Calculated properties

Compound & Space group & System & Theory & Remark & Result & expt. \\
\hline
ScGaO3 & P63/mmc & - & r2SCAN meta-GGA & - & lattice parameter a 3.286 Å; c-axis length 11.76 Å; density ρ 4.915 g cm⁻³; average nearest-neighbor distance 1.967 Å; minimum first-shell distance around Ga 1.897 Å; d$_{max}$ from Ga to its first coordination shell 1.950 Å & - \\
GaFe$_{2}$O$_{4}$ & Imma & - & GGA-PBE & - & lattice parameter a 5.833 Å; lattice constant b 6.031 Å; c-axis length 8.520 Å; density ρ 5.438 g cm⁻³; average nearest-neighbor distance 1.963 Å; minimum first-shell distance around O 1.905 Å & - \\
YBiTeSe & R3m & - & GGA-PBEsol & - & lattice parameter a 4.568 Å; c-axis length 19.44 Å; density ρ 7.154 g cm⁻³; average nearest-neighbor distance 2.966 Å & - \\
ordered W$_{0.5}$Mo$_{0.5}$Si$_{2}$ & Cmme & - & GGA-PBEsol & - & lattice parameter a 4.527 Å; lattice constant b 7.828 Å; c-axis length 9.052 Å; density ρ 8.120 g cm⁻³; average nearest-neighbor distance 2.592 Å; minimum first-shell distance around W 2.607 Å & - \\
Cd$_{4}$YPO$_{4}$ & P4/mmm & +0.8% biaxial strain in the (001) plane & GGA-PBE & - & lattice parameter a 4.695 Å; c-axis length 7.761 Å; density ρ 6.149 g cm⁻³; average nearest-neighbor distance 2.336 Å; minimum first-shell distance around O 2.230 Å; d$_{max}$ from O to its first coordination shell 2.349 Å & - \\
strontium zirconium selenide & P6$_{3}$/mmc & at 1.5 GPa & r2SCAN meta-GGA & - & lattice parameter a 7.016 Å; c-axis length 6.332 Å; density ρ 5.116 g cm⁻³; average nearest-neighbor distance 2.832 Å; minimum first-shell distance around Zr 2.663 Å; d$_{max}$ from Zr to its first coordination shell 2.663 Å & - \\
NdCr4Al8 & I4/mmm & - & GGA-PBE & - & lattice parameter a 9.012 Å; c-axis length 5.062 Å & - \\
InSc$_{5}$N$_{6}$ & Cmmm & -3% biaxial strain in the (001) plane & GGA-PBEsol & - & lattice parameter a 4.362 Å; lattice constant b 13.11 Å; c-axis length 4.584 Å; density ρ 5.370 g cm⁻³; average nearest-neighbor distance 2.156 Å; minimum first-shell distance around Sc 2.116 Å & - \\
scandium nitride & P6$_{3}$/mmc & +0.75% biaxial strain in the (0001) plane & DFT-LDA & - & lattice parameter a 3.687 Å; c-axis length 4.400 Å; density ρ 3.780 g cm⁻³; average nearest-neighbor distance 2.129 Å; minimum first-shell distance around Sc 2.129 Å; d$_{max}$ from Sc to its first coordination shell 2.200 Å & unstrained ScN (cubic, Fm-3m): density 4.21 g/cm³ (theoretical density) \\
BaSr2Ti3O9 & P4/mmm & - & r2SCAN meta-GGA & - & lattice parameter a 3.942 Å; c-axis length 11.82 Å; density ρ 5.424 g cm⁻³; average nearest-neighbor distance 2.124 Å; minimum first-shell distance around O 1.942 Å; d$_{max}$ from O to its first coordination shell 2.021 Å & - \\
CrSO$_{6}$ & I4/mmm & at 7.5 GPa & GGA-PBEsol & doubtful & lattice parameter a 4.788 Å; c-axis length 13.58 Å; density ρ 3.842 g cm⁻³; average nearest-neighbor distance 1.620 Å; Cr-site bond length averaged over the 6 nearest neighbours 1.785 Å & - \\
ordered W$_{0.5}$Mo$_{0.5}$O$_{3}$ & Pm & +1.2% uniaxial strain along [010] & rVV10 & - & lattice parameter a 3.863 Å; lattice constant b 3.791 Å; c-axis length 7.234 Å; density ρ 6.063 g cm⁻³; average nearest-neighbor distance 1.795 Å; minimum first-shell distance around Mo 1.685 Å & - \\
Mn$_{4}$ScEuP$_{4}$ & P2/m & - & GGA-PBEsol & - & lattice parameter a 6.388 Å; lattice constant b 3.736 Å; c-axis length 6.446 Å; density ρ 5.835 g cm⁻³; average nearest-neighbor distance 2.334 Å; β (conventional cell) 90.08 ° & - \\
bcc Sn & Im-3m & at 0.5 GPa & GGA-PBE & - & lattice parameter a 3.795 Å; density ρ 7.213 g cm⁻³; average nearest-neighbor distance 3.287 Å & Sn (white tin, I41/amd) at ambient pressure: density 7.29 g/cm³ (288 K) \\
PbSn & F222 & -1% biaxial strain in the (100) plane & GGA-PBEsol & - & lattice parameter a 3.232 Å; lattice constant b 8.366 Å; c-axis length 42.56 Å; density ρ 9.405 g cm⁻³; average nearest-neighbor distance 3.067 Å; minimum first-shell distance around Pb 3.075 Å & - \\
ordered Sn$_{0.5}$Ge$_{0.5}$O$_{2}$ & P2$_{1}$/c & - & GGA-PBEsol & - & lattice parameter a 4.908 Å; lattice constant b 4.911 Å; c-axis length 4.930 Å; density ρ 7.149 g cm⁻³; average nearest-neighbor distance 1.920 Å; β (conventional cell) 93.36 ° & - \\
YSc2InN4 & P4mm & - & GGA-PBE & - & lattice parameter a 3.302 Å; c-axis length 9.393 Å; density ρ 5.670 g cm⁻³; average nearest-neighbor distance 2.243 Å; minimum first-shell distance around Y 2.341 Å; d$_{max}$ from Y to its first coordination shell 2.449 Å & - \\
AlInTi$_{4}$O$_{2}$ & P$\bar{6}$m2 & - & GGA-PBE & - & lattice parameter a 2.992 Å; c-axis length 14.21 Å; density ρ 5.507 g cm⁻³; average nearest-neighbor distance 2.320 Å; minimum first-shell distance around In 2.958 Å; d$_{max}$ from In to its first coordination shell 2.992 Å & - \\
Ta2NbN3 & Cm & - & GGA-PBEsol & - & lattice parameter a 7.657 Å; lattice constant b 2.929 Å; c-axis length 5.827 Å; density ρ 12.91 g cm⁻³; average nearest-neighbor distance 2.212 Å; β (conventional cell) 102.0 ° & - \\
Ni$_{2}$FeMoP$_{2}$ & Amm2 & +1% biaxial strain in the (001) plane & GGA-PBEsol & - & lattice parameter a 7.311 Å; lattice constant b 10.01 Å; c-axis length 5.662 Å; density ρ 7.963 g cm⁻³; average nearest-neighbor distance 2.245 Å; minimum first-shell distance around Fe 2.257 Å & - \\
YInScN$_{3}$ & P$\bar{3}$m1 & +0.75% biaxial strain in the (0001) plane & GGA-PBE & - & lattice parameter a 3.372 Å; c-axis length 16.13 Å; density ρ 6.078 g cm⁻³; average nearest-neighbor distance 2.355 Å; minimum first-shell distance around In 2.372 Å; d$_{max}$ from In to its first coordination shell 2.372 Å & - \\
fergusonite lanthanum niobate & C2/c & -0.5% biaxial strain in the (010) plane & GGA-PBEsol & - & lattice parameter a 7.212 Å; lattice constant b 11.48 Å; c-axis length 5.132 Å; density ρ 6.054 g cm⁻³; average nearest-neighbor distance 1.972 Å; minimum first-shell distance around Nb 1.855 Å & LaNbO4 (monoclinic fergusonite, C2/c): a = 5.558, b = 11.529, c = 5.201 Å (300 K, I2/a setting, powder XRD, on the paper's own axes); unstrained LaNbO4 (monoclinic, C2/c): density 5.906 g/cm³ (powder, X-ray density, XRD unit cell) \\
TaSi$_{2}$C$_{3}$ & P3m1 & -1.6% biaxial strain in the (0001) plane & r2SCAN meta-GGA & - & lattice parameter a 3.121 Å; c-axis length 16.12 Å; density ρ 6.671 g cm⁻³; average nearest-neighbor distance 1.928 Å; minimum first-shell distance around Ta 2.026 Å; d$_{max}$ from Ta to its first coordination shell 2.157 Å & - \\
LiBiO3 & R-3c & -1% biaxial strain in the (0001) plane & GGA-PBEsol & - & lattice parameter a 5.350 Å; c-axis length 14.36 Å; density ρ 7.386 g cm⁻³; average nearest-neighbor distance 1.931 Å; minimum first-shell distance around Li 1.887 Å; d$_{max}$ from Li to its first coordination shell 1.887 Å & - \\
ordered Ge$_{1.5}$Si$_{1.5}$N$_{4}$ & P3 & +3% biaxial strain in the (11-20) plane & GGA-PBEsol & - & lattice parameter a 8.158 Å; c-axis length 5.997 Å; density ρ 4.086 g cm⁻³; average nearest-neighbor distance 1.785 Å; minimum first-shell distance around Si 1.750 Å; d$_{max}$ from Si to its first coordination shell 1.790 Å & - \\
Al$_{7}$CrBi$_{4}$O$_{18}$ & P2 & - & PBE+U & - & lattice parameter a 7.808 Å; lattice constant b 5.819 Å; c-axis length 8.277 Å; β (conventional cell) 90.10 ° & - \\
SnCd$_{4}$S$_{3}$Te$_{2}$ & I4mm & at 0.5 GPa & r2SCAN meta-GGA & - & lattice parameter a 4.148 Å; c-axis length 28.41 Å; density ρ 6.248 g cm⁻³; average nearest-neighbor distance 2.670 Å; minimum first-shell distance around Te 2.943 Å; d$_{max}$ from Te to its first coordination shell 2.950 Å & - \\
Al8P7As & R3m & -0.75% biaxial strain in the (0001) plane & GGA-PBE & - & lattice parameter a 3.883 Å; c-axis length 76.97 Å; density ρ 2.516 g cm⁻³; average nearest-neighbor distance 2.382 Å; minimum first-shell distance around As 2.421 Å; d$_{max}$ from As to its first coordination shell 2.471 Å & - \\
Zr$_{2}$PbBaO$_{6}$ & Amm2 & - & GGA-PBEsol & - & lattice parameter a 4.158 Å; lattice constant b 8.357 Å; c-axis length 8.372 Å; density ρ 7.111 g cm⁻³; average nearest-neighbor distance 2.174 Å; minimum first-shell distance around O 2.014 Å & - \\
LiCu4PAs2 & P4/mmm & at 12 GPa & GGA-PBEsol & - & lattice parameter a 3.352 Å; c-axis length 11.16 Å; density ρ 5.851 g cm⁻³; average nearest-neighbor distance 2.297 Å; minimum first-shell distance around As 2.270 Å; d$_{max}$ from As to its first coordination shell 2.400 Å & - \\
L10 PdPt & P4/mmm & - & GGA-PBEsol & - & lattice parameter a 2.754 Å; c-axis length 3.884 Å; density ρ 17.00 g cm⁻³; average nearest-neighbor distance 2.750 Å & - \\
ZrCeBa$_{2}$O$_{6}$ & P4/mmm & -1.2% uniaxial strain along [110] & GGA-PBEsol & - & lattice parameter a 6.069 Å; c-axis length 4.309 Å; density ρ 6.300 g cm⁻³; average nearest-neighbor distance 2.289 Å; minimum first-shell distance around Ba 3.030 Å; d$_{max}$ from Ba to its first coordination shell 3.053 Å & - \\